First-principles data

Formula, Symmetry, Case, lab value, Method, Remark, Result
Al₂Si₂O₇, P2₁/c, "(010) surface, film thickness 14.0 Å", -, DFT-PBEsol, -, ionization potential (IP) 7.86 eV
CrPt4, I4/m, -, -, DFT-PBEsol, -, single-crystal elastic constant C13 203.6 GPa; single-crystal elastic constant C33 358.7 GPa; single-crystal elastic constant C44 145.4 GPa; largest single-site spin moment (m_max) 1.469 Bohr magnetons; Hill-averaged Poisson ratio 0.307; polycrystalline longitudinal elastic wave velocity vl 4.638 km/s
AlInS₃, Cmc2₁, "2D sheet, 2 layers thick", -, r2SCAN+D3(BJ), -, energy of cleavage 0.30 J m-2
Hf₄GeC₂P, P6̄m2, "Si dopant on a C site, 1 out of 8", -, DFT (LDA), doubtful: it includes the strain energy of another functional's geometry, ΔE_sub 2.65 eV
SnAg₂MgSe₄, I4̄2m, "As dopant on a Se site, with 5% arsenic", -, DFT-r2SCAN, -, unit-cell edge length a 5.910 Å; c lattice constant 12.50 Å; average distance from the dopant site to its 4 nearest neighbors 2.559 Å; volume change per atom -0.511 %
YSrSe₂F, P4/nmm, "(100) surface, film thickness 6.1 Å", -, DFT-HSE06, -, calculated E_gap 0.27 eV
YInO3, P63cm, "Mo substituting for In, 1 in 6", "undoped YInO3 (P63cm): band gap = 3.8 eV (powder, diffuse reflectance edge)", B3PW91, -, calculated largest gap near EF 1.761 eV; calculated E_LUMO − E_HOMO 1.470 eV; total magnetic moment per cell 1 Bohr magnetons; largest single-site spin moment (m_max) 0.773 Bohr magnetons
WMo2S6, Cm, "sheet, 2 layers", -, HSE06+D3(BJ), -, calculated direct band gap 1.648 eV; hole effective mass (harmonic mean over directions) 1.096 mₑ
L12-ordered PtFe₃, -, -, "ordered moment = 2.7 μB (Cu3Au type, for Fe, 4.2 K, atomically ordered)", HSE12s, -, largest single-site spin moment (m_max) 3.361 Bohr magnetons
GaIn₆N₇, R3̄, "Ti dopant on an In site, 1 out of 12", -, DFT-HSE06, -, calculated largest gap near EF 1.298 eV; calculated E_LUMO − E_HOMO 0.000 eV
Zn₅Au, P6̄2m, "Al dopant on a Zn site (next to 3 Au and 9 Zn), with 20% aluminum", -, rMS-RPBEl, -, electronic density of states near the Fermi level (within about 0.4 eV) 0.178 states/eV per atom
RuLi₂Na₂O₄, C2/m, "Hg dopant on a Li site, 1 out of 6", -, DFT-HSE06, not the ground state; doubtful, calculated largest gap near EF 0.875 eV
Au6Si, P4/mmm, "neutral Si vacancy, 28-atom cell, Si-rich", -, r2SCAN+D4, doubtful, E_form 0.53 eV
CuP2, P21/c, "neutral H interstitial, 24-atom cell, Cu-rich", -, PET-OMAD-S (machine-learned potential), -, E_form 0.97 eV
CaGdLi2Pb2, C2/m, -, -, DFT-HSE06, -, net magnetic moment μ 1.18 μB per atom
Ni₃BaGe₂, P6₃/mmc, "In dopant on a Ge site, 1 out of 12", -, DFT-HSE06, -, ΔE_sub 0.91 eV
Pd₆AgYO₈, Pm3̄, "F dopant on an O site, 1 out of 16", -, DFT-HSE06, doubtful: it includes the strain energy of another functional's geometry, ΔE_sub 0.16 eV
CoTi, Pnma, "(100) surface, film thickness 10.4 Å", -, HISS, -, work function φ 3.45 eV
VRbCl₆, Imm2, -, -, DFT-HSE06, -, calculated E_gap 1.91 eV
SrIr2B2, Fddd, "neutral B vacancy, 30-atom cell", -, DFT-r2SCAN, -, average outward movement of the atoms coordinating the defect site 0.052 Å; maximum host-atom displacement 0.090 Å
WPd5Cu4, P4/mmm, -, -, EAM (force field), doubtful: it relaxed to a cell whose proportions differ from the given one's by over 8%, atomic volume 14.1 A^3/atom
Au₃O₄, P2₁/c, "Pt dopant on an Au site (site 2 of 2), 1 out of 12", -, DFT-PBEsol, -, ΔE_sub -0.86 eV
ordered W₀.₇₅Mo₁.₂₅N, Pmm2, "neutral W-site vacancy (site 1 of 3), 24-site supercell, all Δμ = 0 relative to the elemental phases", -, MACE-MPA-0 (machine-learned potential), -, E_form 0.64 eV
Co₃IrNb₂, P6₃/mmc, "neutral Nb-site vacancy, supercell size: 36 atoms", -, OFR2, doubtful, electron spin polarization in an energy window around EF -9.05 %; largest single-site spin moment (m_max) 0.896 Bohr magnetons